First-principles data

When Tl$_{4}$Sn$_{2}$SiO$_{3}$(PO$_{4}$)$_{2}$ (space group P2$_{1}$) is calculated with G0W0 with spin-orbit coupling, the calculated band gap is 4.12 eV.
We ran r²SCAN on delafossite AgRhO2 (space group R-3m) and found that its calculated band gap is 0.86 eV. When it is measured, the band gap is 1.7 eV (powder, diffuse reflectance).
We ran r2SCAN+rVV10 on hexagonal LiCdBO$_{3}$ and found that its calculated band gap is 2.72 eV.
When CsPHF5 (space group P1) is calculated with HSE06, the calculated band gap is 9.33 eV.
We ran HSE06 on TeSe$_{2}$ (space group C2) and found that its calculated band gap is 0.78 eV.
We ran HSE06+D3 on YSbBr$_{6}$ (space group P$\bar{3}$1m) and found that its calculated band gap is 3.31 eV.
We ran PBEsol on Ca$_{2}$InN (space group Cmcm) and found that its calculated band gap is 0.00 eV. Experimentally, it has a band gap of 0 eV (a metal, no gap).
We ran HSE06 on BaB$_{2}$Se$_{4}$ (space group I4/m) and found that its calculated band gap is 3.14 eV.
We ran HSE06+D3 on CdHSBr (space group P6$_{3}$mc) and found that its calculated band gap is 3.68 eV.
We ran G0W0 with spin-orbit coupling on YAuSe2 (space group R-3m) and found that its calculated band gap is 2.58 eV.
When Li2BaTa2O7 (space group I4/mmm) is calculated with HSE06, the calculated band gap is 3.69 eV.
We ran HSE06 on ZnGaGeP$_{3}$ (space group Cm) and found that its calculated band gap is 1.17 eV.